First-principles data

Q: What does r²SCAN give for Ag2In2S5Zn in Cm?
A: The theoretical density is 4.75 g/cc, the formation energy with respect to competing phases is 21 meV/atom and the atomisation energy per atom is 3.31 eV atom⁻¹.

Task: estimate the r2SCAN+U+rVV10 result for Ca2Fe2O5 in Pmc21.
Answer: theoretical density 3.99 g/cc
As measured, Ca2Fe2O5 (Pnma) has a density of 4.026 g/cm³ (X-ray density, X-ray diffraction).

Task: estimate the r2SCAN+U+rVV10 result for β-TiBr3 in P63/mcm.
Answer: theoretical density 4.12 g/cc and formation energy with respect to competing phases 20 meV/atom
Experimentally, TiBr3 (rhombohedral, R-3) has a density of 4.24 g/cm³ (X-ray diffraction).

Q: What does GGA-PBE give for half-Heusler HfCoSb in F-43m?
A: The theoretical density is 10.66 g/cc, the formation energy with respect to competing phases is -254 meV/atom and the atomisation energy per atom is 5.39 eV atom⁻¹.

Q: What does r2SCAN+U give for Co2F15Sc3 in P2/m?
A: The site magnetic moment (max.) is 3.16 μ_B, the saturation magnetization is 0.00 T and the energy of the lowest non-ferromagnetic order relative to the ferromagnetic state is -69 meV per magnetic atom.

Task: estimate the GGA-PBE result for NiAl in P213.
Answer: net spin moment 0.00 μB/atom

Q: What does r²SCAN give for HgTiO3 in R3c?
A: The computed bandgap is 1.84 eV.

Q: What does r²SCAN give for Ir2Si2Th in I4/mmm?
A: The heat of formation is -0.99 eV atom⁻¹.

Q: What does r²SCAN give for Be3Ir in I4/mmm?
A: The net spin moment is 0.00 μB/atom.

Q: What does r2SCANh give for F2Ra2Te in P-3m1?
A: The volume per atom is 31.5 A^3/atom.

Q: What does r²SCAN give for KMnF4 in C2/c (element: K)?
A: The energy above hull (E_hull) of the K-free host framework is 58 meV/atom.

Task: estimate the HSE result for Ca3O7Ti2 in I4/mmm.
Answer: computed bandgap 3.40 eV
When Ca3O7Ti2 (Cmc21) is measured, the band gap is 3.94 eV (single crystal, 300 K, optical absorption).

Q: What does r²SCAN give for Ag5Zr6 in I4/mmm?
A: The net spin moment is 0.00 μB/atom.

Task: estimate the r²SCAN result for As2CuK2Ru in P-4m2.
Answer: volume per atom 22.9 A^3/atom

Task: estimate the HSE result for CuFe3O6 in R32.
Answer: computed bandgap 1.84 eV

Q: What does r2SCAN+U give for Ni7V2O11 in P-1?
A: The site magnetic moment (max.) is 1.67 μ_B, the saturation magnetization is 0.00 T and the energy of the lowest non-ferromagnetic order relative to the ferromagnetic state is -61 meV per magnetic atom.

Q: What does LAK give for CsKP3 in Fmmm?
A: The heat of formation is -0.60 eV atom⁻¹.

Task: estimate the r2SCAN+rVV10 result for HgPtSe2 in C2/m.
Answer: volume per atom 23.7 A^3/atom

Task: estimate the r2SCAN+rVV10 result for K3Sb2Te3 in R3.
Answer: net spin moment 0.00 μB/atom

Q: What does r²SCAN give for GeIr2Mg2 in C2/c?
A: The computed bandgap is 0.00 eV.

Q: What does GGA-PBE give for FeNa2NbO6 in R3?
A: The heat of formation is -1.89 eV atom⁻¹.

Task: estimate the r²SCAN result for Co3Ni in Pm-3m.
Answer: volume per atom 10.7 A^3/atom

Q: What does r²SCAN give for ClFeLiMoO4 in P21/m?
A: The net spin moment is 0.00 μB/atom.

Task: estimate the GGA-PBE result for NpAs2 in P4/nmm.
Answer: net spin moment 0.00 μB/atom